First-principles data

PET-OMat-S (machine-learned potential) run on GaIn₇AsSb₇ (R3m, no. 160), +1.2% uniaxial strain parallel to [0001] finished: mean atomic volume = 35.1 Å^3/atom
GGA-PBEsol run on Hf2SnSiO8 (P-1), -0.5% biaxial strain in the (010) plane finished: mean atomic volume = 11.0 Å^3/atom
MACE-MPA-0 (machine-learned potential) run on MoHf₄N₅ (R3̄m, no. 166) finished: mean atomic volume = 11.5 Å^3/atom
SevenNet-0 (machine-learned potential) run on Pb₂SbNbO₆ (Amm2, no. 38) finished: mean atomic volume = 16.8 Å^3/atom
MACE-MPA-0+D3(BJ) (machine-learned potential) run on Ba₂OI₂ (Cmmm, no. 65) finished: mean atomic volume = 34.5 Å^3/atom
GGA-PBEsol run on La₂BAlO₆ (P4/mmm, no. 123) finished: mean atomic volume = 10.0 Å^3/atom
PET-OMat-S (machine-learned potential) run on ordered Sc₀.₇₅Al₀.₂₅N (R3̄m, no. 166) finished: mean atomic volume = 10.8 Å^3/atom
GGA-PBEsol run on Sc₅GaN₆ (P6̄m2, no. 187) finished: mean atomic volume = 12.9 Å^3/atom
MACE-MPA-0 (machine-learned potential) run on TiAl₂BaO₆ (P4/mmm, no. 123) finished: mean atomic volume = 10.7 Å^3/atom
GGA-PBEsol run on Rh₃Hf (Pm3̄m, no. 221), under biaxial strain of -1.2% in the (001) plane finished: mean atomic volume = 14.6 Å^3/atom [experiment: unstrained Rh3Hf (Pm-3m): volume = 14.96 Å³/atom (diffraction)]
LDA run on paraelectric lithium niobate, at p = 10 GPa finished: mean atomic volume = 9.8 Å^3/atom [experiment: LiNbO3 (R-3c) at ambient pressure: volume = 10.29 Å³/atom (diffraction)]
GGA-PBE run on BAl3As4 (P-4m2) finished: mean atomic volume = 21.0 Å^3/atom